Simulation summary

At the LDA level, Ta5VAu2 in P-4m2 shows a DOS near EF (about ±0.4 eV) of 1.174 states/eV per atom, a spin polarisation in the vicinity of the Fermi level of 4.05 % and a maximum local spin moment of 0.524 μB.
At the r²SCAN-L level, WNi4 in Immm (remark: doubtful: the average over energy may be far from the value at the Fermi level itself, and can even change the other way) shows a DOS near EF (about ±0.4 eV) of 1.347 states/eV per atom.
According to LDA, NbSiAs in P4/nmm has a DOS near EF (about ±0.4 eV) of 0.242 states/eV per atom.
At the PBEsol level, BaCaAg in Cmcm shows a DOS near EF (about ±0.4 eV) of 0.948 states/eV per atom.
According to r²SCAN+rVV10, Na2NiCuAs2 in P-6m2 has a DOS near EF (about ±0.4 eV) of 0.578 states/eV per atom.
According to rev-vdW-DF2, PtTe in P63/mmc has a DOS near EF (about ±0.4 eV) of 0.559 states/eV per atom.
According to AM05, PdNi2 in P-3m1 has a DOS near EF (about ±0.4 eV) of 1.472 states/eV per atom, a spin polarisation in the vicinity of the Fermi level of -67.67 % and a maximum local spin moment of 0.802 μB.
At the LDA level, CrRuFeGa in F-43m shows a DOS near EF (about ±0.4 eV) of 0.964 states/eV per atom, a spin polarisation in the vicinity of the Fermi level of 58.88 % and a maximum local spin moment of 1.079 μB.
At the PBEsol level, SrCaGe2N2 in P21/m ((2,2) superlattice) shows a DOS near EF (about ±0.4 eV) of 0.186 states/eV per atom, a polycrystalline shear modulus in the Voigt-Reuss-Hill approximation of 47.73 GPa, a Young's modulus (Voigt–Reuss–Hill average) of 119.4 GPa, a Poisson's ratio from the Hill-averaged bulk and shear moduli of 0.251, a vL (polycrystal) of 5.381 km s⁻¹ and a polycrystalline shear wave velocity of 3.102 km s⁻¹.
At the PBEsol level, rock-salt indium monoantimonide in Fm-3m shows a DOS near EF (about ±0.4 eV) of 0.587 states/eV per atom.
At the OFR2 level, orthorhombic tungsten hemicarbide shows a DOS near EF (about ±0.4 eV) of 0.484 states/eV per atom.
At the HISS level, Ni6MnBi in R-3m (2 + 2 superlattice) shows a DOS near EF (about ±0.4 eV) of 0.150 states/eV per atom, a spin polarisation in the vicinity of the Fermi level of 31.75 % and a maximum local spin moment of 4.083 μB.
At the r2SCAN level, Ni4InSb in F-43m (remark: doubtful: the average over energy may be far from the value at the Fermi level itself, and can even change the other way) shows a DOS near EF (about ±0.4 eV) of 0.740 states/eV per atom.
According to PBEsol+SOC, LaYPt4Ga4 in P4mm ((1,1) superlattice) has a DOS near EF (about ±0.4 eV) of 0.568 states/eV per atom.
According to AM05, MoSi2-type Au2Al has a DOS near EF (about ±0.4 eV) of 0.234 states/eV per atom.
According to r²SCAN+SOC, MgNb2C in R-3m has a DOS near EF (about ±0.4 eV) of 0.544 states/eV per atom.
According to PBEsol+SOC, MnCoGe in P63/mmc has a DOS near EF (about ±0.4 eV) of 0.793 states/eV per atom, a maximum local spin moment of 2.493 μB and a magnitude of the largest atomic orbital magnetic moment of 0.021 μB. As measured, MnCoGe (P63/mmc) has an ordered moment of 2.4 μB (hexagonal Ni2In-type, for Mn, NMR).
At the rSCAN level, NiAs-type titanium monosulphide shows a DOS near EF (about ±0.4 eV) of 0.619 states/eV per atom.
At the HSE06 level, Sc6Ru4FeCo in P4/mmm ((2,2) superlattice) shows a DOS near EF (about ±0.4 eV) of 0.357 states/eV per atom, a spin polarisation in the vicinity of the Fermi level of -8.24 % and a maximum local spin moment of 2.962 μB.
According to LDA, HfTaMn2 in P4/mmm has a DOS near EF (about ±0.4 eV) of 0.876 states/eV per atom and a maximum local spin moment of 0.000 μB.
According to PBEsol, Nb2Co2SiGe in Pmc21 ((4,4) superlattice) has a DOS near EF (about ±0.4 eV) of 0.576 states/eV per atom.
According to r2SCAN, In2Al2N3P in R3m has a DOS near EF (about ±0.4 eV) of 0.151 states/eV per atom.
At the r2SCAN level, B19 WIr shows a DOS near EF (about ±0.4 eV) of 0.612 states/eV per atom.
According to r2SCAN, CrMoB3 in Amm2 ((1,1) superlattice) has a DOS near EF (about ±0.4 eV) of 0.402 states/eV per atom, a spin polarisation in the vicinity of the Fermi level of 24.18 % and a maximum local spin moment of 2.138 μB.